DFT results

Au4 Ga1 In2 La2 Zn1 in C222 / DFT-PBEsol (remark: without LO-TO splitting) / highest phonon wavenumber at q = 0 (without LO–TO splitting) 183 cm-1
HfO2 (hafnium oxide) in P42/nmc, -3% biaxial strain in the (110) plane / DFT-r2SCAN (remark: without LO-TO splitting) / highest phonon wavenumber at q = 0 (without LO–TO splitting) 725 cm-1; vs lab value: unstrained HfO2 (P21/c): highest zone-centre phonon 773 cm⁻¹ (Raman scattering)
NbPtGe in P21/m / DFT-r2SCAN (remark: without LO-TO splitting) / highest phonon wavenumber at q = 0 (without LO–TO splitting) 259 cm-1
Au2 Ba1 Mg1 O8 V2 in P-3 / DFT-HSE06 (remark: without LO-TO splitting) / highest phonon wavenumber at q = 0 (without LO–TO splitting) 922 cm-1
Ge1 Si2 Sn1 in P3m1 / DFT-PBEsol (remark: without LO-TO splitting) / highest phonon wavenumber at q = 0 (without LO–TO splitting) 446 cm-1
Ca-Pd-Ga compound CaPdGa6 in P4/mmm, on the lattice of CaPdAl6 / DFT-PBEsol (remark: without LO-TO splitting) / highest phonon wavenumber at q = 0 (without LO–TO splitting) 217 cm-1
Ge1 S3 Se3 Zr2 in P3m1, +1.5% biaxial strain in the (10-10) plane / r2SCAN+rVV10 (remark: without LO-TO splitting) / highest phonon wavenumber at q = 0 (without LO–TO splitting) 339 cm-1
HgZn2Se3 (mercury zinc selenide) in C2 / DFT-PBEsol (remark: without LO-TO splitting) / highest phonon wavenumber at q = 0 (without LO–TO splitting) 229 cm-1
Ag5Al in P4/mmm / HISS (remark: without LO-TO splitting) / highest phonon wavenumber at q = 0 (without LO–TO splitting) 233 cm-1
CaMg2Sb2 in P-3m1, at 6 GPa / DFT-PBEsol (remark: without LO-TO splitting) / highest phonon wavenumber at q = 0 (without LO–TO splitting) 276 cm-1
Co-Pt-Ni compound Co2PtNi in I4/mmm / DFT-PBEsol (remark: without LO-TO splitting) / highest phonon wavenumber at q = 0 (without LO–TO splitting) 257 cm-1
Ru-In-Sn compound Ru2InSn in P4/mmm / PET-OMAD-S (machine-learned potential) (remark: without LO-TO splitting) / highest phonon wavenumber at q = 0 (without LO–TO splitting) 227 cm-1
AgZn2InSe4 (silver zinc indium selenide) in I-42m, -4.5% biaxial strain in the (001) plane / DFT-r2SCAN (remark: without LO-TO splitting) / highest phonon wavenumber at q = 0 (without LO–TO splitting) 230 cm-1
Hg1 P1 Sb1 in Cm, -0.8% uniaxial strain along [010] / rVV10 (remark: without LO-TO splitting) / highest phonon wavenumber at q = 0 (without LO–TO splitting) 328 cm-1
V-Nb compound VNb2 in Cmmm / DFT-HSE06 (remark: without LO-TO splitting) / highest phonon wavenumber at q = 0 (without LO–TO splitting) 239 cm-1
Zr-Pt-Cu-Al compound ZrPtCuAl in F-43m / DFT-HSE06 (remark: without LO-TO splitting) / highest phonon wavenumber at q = 0 (without LO–TO splitting) 254 cm-1